{"compound": "Mg2VRh5B2(110) surface", "space_group": "P4/mbm", "system": "top layer a half layer of V, then MgRh2", "method": "r²SCAN", "tensile surface stress averaged over directions [N/m]": 2.0}
{"compound": "CdZnS2", "space_group": "Pna21", "system": "interstitial H", "method": "HSE", "transition level above valence band (+1/-1) [eV]": 2.20, "transition level below conduction band (+1/-1) [eV]": 0.49}
{"compound": "CuAu-ordered Ga2SbAs", "space_group": "P-4m2", "system": "carbon dopant on an arsenic site", "method": "HSE", "transition level above valence band (0/-1) [eV]": 0.02, "transition level below conduction band (0/-1) [eV]": 0.64}
{"compound": "Cu2BeSiSe4", "space_group": "I-42m", "system": "aluminum dopant on a beryllium site", "method": "DD-RSH-CAM", "remark": "further charges may be stable", "transition level above valence band (+1/-1) [eV]": 2.01, "transition level below conduction band (+1/-1) [eV]": 0.09}
{"compound": "Ag2Al2Se3S", "space_group": "C2", "system": "Ce on Ag's site, in the growth that favours it most", "method": "r2SCAN with HSE06 band edges", "formation energy with Fermi level at valence band top (charge +3) [eV]": 0.38, "formation energy with Fermi level at valence band top (charge +2) [eV]": -0.18, "formation energy with Fermi level at valence band top (charge +1) [eV]": 1.54, "formation energy with Fermi level at valence band top (charge 0) [eV]": 3.80, "formation energy with Fermi level at valence band top (charge -1) [eV]": 6.73}
{"compound": "La1.5Gd0.5O3", "space_group": "P-3m1", "system": "random substitutional alloy", "method": "r²SCAN", "mean nearest neighbour distances (La–O) [Å]": 2.52, "mean nearest neighbour distances (Gd–O) [Å]": 2.45}
{"compound": "Ni3Sn(010) surface", "space_group": "Pmmn", "system": "top layer 2 Ni, then NiSn", "method": "r²SCAN", "work function [eV]": 4.39}
{"compound": "Ca2Ta2O7", "space_group": "C2/m", "system": "neodymium dopant on a calcium site, optimal growth conditions for forming the defect", "method": "r2SCAN with HSE06 band edges", "formation energy with Fermi level in mid gap [eV]": -0.84}
{"compound": "SiSb", "space_group": "C2/m", "method": "HSE", "theoretical layer band gap [eV]": 1.89}
{"compound": "CuBSe2", "space_group": "Pna2_1", "system": "selenium-on-boron antisite, optimal growth conditions for forming the defect", "method": "r2SCAN with HSE06 band edges", "formation energy with Fermi level at valence band top (charge +1) [eV]": 2.02, "formation energy with Fermi level at valence band top (charge 0) [eV]": 2.51, "formation energy with Fermi level at valence band top (charge -1) [eV]": 3.36, "formation energy with Fermi level at valence band top (charge -2) [eV]": 5.21, "formation energy with Fermi level at valence band top (charge -3) [eV]": 7.15}
{"compound": "NdScSi", "space_group": "I4/mmm", "system": "neutral scandium vacancy, μ_Sc at the Sc-rich limit", "method": "r²SCAN", "unrelaxed formation energy [eV]": 2.35, "change of net moment without 4f moments [μB]": -2.6}
{"compound": "Heusler Fe2TiSi", "system": "silicon vacancy, optimal growth conditions for forming the defect", "method": "r2SCAN with HSE06 band edges", "remark": "further charges may be stable", "formation energy with Fermi level in mid gap [eV]": 3.62}
{"compound": "BiO2", "space_group": "P42/mnm", "observed": "BiO2 (P21/m): volume = 23.80 Å³/atom (298 K, diffraction)", "method": "r²SCAN", "volume [Å³ per atom]": 15.3}
{"compound": "CdTe", "system": "Au migration by the interstitial mechanism, zinc-blende, charge +1", "method": "HSE", "remark": "this method missed its lab check", "migration barrier (in all three dimensions) [eV]": 0.50}
{"compound": "C5H9Cl5MoNO2", "space_group": "P21", "system": "(001) surface, ending in Cl (out of HCl) over H (out of HCl) and C", "method": "r2SCAN+rVV10", "theoretical gap at face [eV]": 1.80}
{"compound": "RuSi0.733Al0.267", "space_group": "Pm-3m", "system": "random substitutional alloy", "method": "r²SCAN", "volume [Å³ per atom]": 12.5}
{"compound": "Sr2NbN3(001) surface", "space_group": "C2/c", "system": "top layer N, then Sr, from the bulk band edges", "method": "r²SCAN", "electron affinity [eV]": 1.70}
{"compound": "Mg2SnSiAs4", "space_group": "I-4", "system": "magnesium vacancy, 2c lattice site at (0, 0.5, 0.25) in reduced coordinates", "method": "r2SCAN+rVV10 with HSE06 band edges", "remark": "further charges may be stable", "unpaired electrons (charge +2)": 0.00, "unpaired electrons (charge -1)": 1, "unpaired electrons (charge -2)": 0.00}
{"compound": "Ba2NdCu3O6", "space_group": "P4/mmm", "system": "neutral oxygen vacancy, 4i, frac. coords. 0 0.5 0.13, μ_O at the O-rich limit", "method": "r²SCAN", "formation energy [eV]": 2.86}
{"compound": "PbBiO(AsO4)", "space_group": "C2/m", "system": "(001)-oriented surface, top layer O, then As", "method": "r²SCAN", "theoretical gap at face [eV]": 2.86}
{"compound": "vacancy-ordered double perovskite Cs2TeI6", "system": "tellurium vacancy", "method": "r2SCAN+rVV10 with HSE06 band edges", "transition level above valence band (+2/+1) [eV]": 0.28, "transition level below conduction band (+2/+1) [eV]": 1.50, "transition level above valence band (+1/0) [eV]": 0.45, "transition level below conduction band (+1/0) [eV]": 1.32}
{"compound": "zinc blende GeSi", "system": "aluminum in an interstitial position, optimal growth conditions for forming the defect", "method": "r2SCAN with HSE06 band edges", "formation energy with Fermi level at valence band top (charge +3) [eV]": 3.33, "formation energy with Fermi level at valence band top (charge +2) [eV]": 2.65, "formation energy with Fermi level at valence band top (charge +1) [eV]": 2.47, "formation energy with Fermi level at valence band top (charge 0) [eV]": 3.55}
{"compound": "Mg2Al2S5", "space_group": "P-3m1", "system": "sulfur-on-aluminum antisite", "method": "r2SCAN+rVV10 with HSE06 band edges", "emission width at 300 K (electron capture at charge 0) [eV]": 0.51}
{"compound": "Cu2CdGeTe2Se2(100) surface", "space_group": "C2", "system": "top layer a half layer of Cu, then TeSe, from the bulk band edges", "method": "HSE", "electron affinity [eV]": 4.24}
{"compound": "Y2O3", "space_group": "Ia-3", "system": "diffusion of interstitial sodium, bixbyite, 1+ charge state", "method": "r²SCAN", "migration barrier (in all three dimensions) [eV]": 1.11}
{"compound": "ZnO", "system": "silver dopant on a zinc site complexed with a sulfur dopant on an oxygen site", "method": "HSE", "remark": "Ag_Zn–S_O(+5) can rearrange into a lower defect; Ag_Zn–S_O(+5) has rearranged away from the named sites; the host may rearrange around Ag_Zn–S_O(+5); Ag_Zn–S_O(+5) may not be converged; the host may rearrange around S_O(+2)", "binding energy (positive if they attract) (Fermi level at the valence band's top) [eV]": 3.82}
{"compound": "HfZrO4", "space_group": "Pc", "system": "aluminum dopant on a zirconium site complexed with a gallium dopant on a hafnium site, long-range-ordered alloy", "method": "HSE", "remark": "some electrons of Al_Zr–Ga_Hf(-4) may be the host's own; the host may rearrange around Al_Zr–Ga_Hf(-4); some electrons of Ga_Hf(-3) may be the host's own; the host may rearrange around Ga_Hf(-3)", "binding energy (positive if they attract) (Fermi level at the conduction band's bottom) [eV]": -0.06}
{"compound": "Ba2ZnAl", "space_group": "R3m", "method": "r2SCAN+rVV10", "layer thickness between outermost nuclei [Å]": 4.33, "layer strain when freed [%]": 2.2, "layer spacing in the crystal [Å]": 8.83, "shortest contact between layers [Å]": 4.97}
{"compound": "tetragonal NbRu", "method": "r²SCAN", "theoretical band gap [eV]": 0.00}
{"compound": "Ti6In2O", "space_group": "C2/m", "system": "(100) surface, ending in TiIn over 2 Ti", "method": "r²SCAN", "tensile surface stress averaged over directions [N/m]": 1.1}
{"compound": "Ta4MoC4(110) surface", "space_group": "I4/m", "system": "top layer TaC, then TaC and TaC and, on the other side, top layer Mo, then TaC", "method": "r²SCAN", "mean surface energy [J/m²]": 2.96, "mean tensile surface stress averaged over directions [N/m]": 1.4}
{"compound": "MgRh3(010) surface", "space_group": "Imm2", "system": "top layer 2 Rh, then MgRh and, on the other side, top layer MgRh, then 2 Rh", "method": "r²SCAN", "mean surface energy [J/m²]": 2.06, "mean tensile surface stress averaged over directions [N/m]": 2.9}